- CuAg3 [P-6m2, No. 187]: DFT (LDA) (remark: without LO-TO splitting) highest optical phonon frequency at Γ 237 cm^-1
- moganite (SiO2) [C2/c], +3% biaxial strain in the (100) plane, other dimensions held: DFT-r2SCAN (remark: without LO-TO splitting) highest optical phonon frequency at Γ 1207 cm^-1 [experiment: unstrained SiO2 (P42/mnm): highest zone-centre phonon 966.2 cm⁻¹ (Raman)]
- Sn3Ge4C [P3m1, No. 156], uniaxial [0001] strain of +2%: GFN1-xTB (tight binding) (remark: without LO-TO splitting) highest optical phonon frequency at Γ 665 cm^-1
- CdZn2Te3 [P31m]: DFT-PBEsol (remark: without LO-TO splitting) highest optical phonon frequency at Γ 185 cm^-1
- PbCl2 (lead chloride) [P2_1/m, No. 11], biaxial ε_∥ = +1.5%, (100) plane: DFT-PBEsol (remark: without LO-TO splitting) highest optical phonon frequency at Γ 188 cm^-1
- K2SrSiO4 [I-42m, No. 121]: DFT-PBEsol (remark: without LO-TO splitting) highest optical phonon frequency at Γ 858 cm^-1
- YIrNiP2 [I-4m2]: DFT-PBEsol (remark: without LO-TO splitting) highest optical phonon frequency at Γ 418 cm^-1
- B19 MoIr [Pmma], -1% uniaxial strain along [001]: DFT-r2SCAN (remark: without LO-TO splitting) highest optical phonon frequency at Γ 228 cm^-1
- Heusler TiRu2Ga: HISS (remark: without LO-TO splitting) highest optical phonon frequency at Γ 237 cm^-1
- In4S5Te [C2/m, No. 12]: rev-vdW-DF2 (remark: without LO-TO splitting) highest optical phonon frequency at Γ 323 cm^-1
- InCu [P6_3/mmc, No. 194]: DFT-r2SCAN (remark: without LO-TO splitting) highest optical phonon frequency at Γ 246 cm^-1
- Y3Cu2 [Cmmm, No. 65]: DFT-PBEsol (remark: without LO-TO splitting) highest optical phonon frequency at Γ 177 cm^-1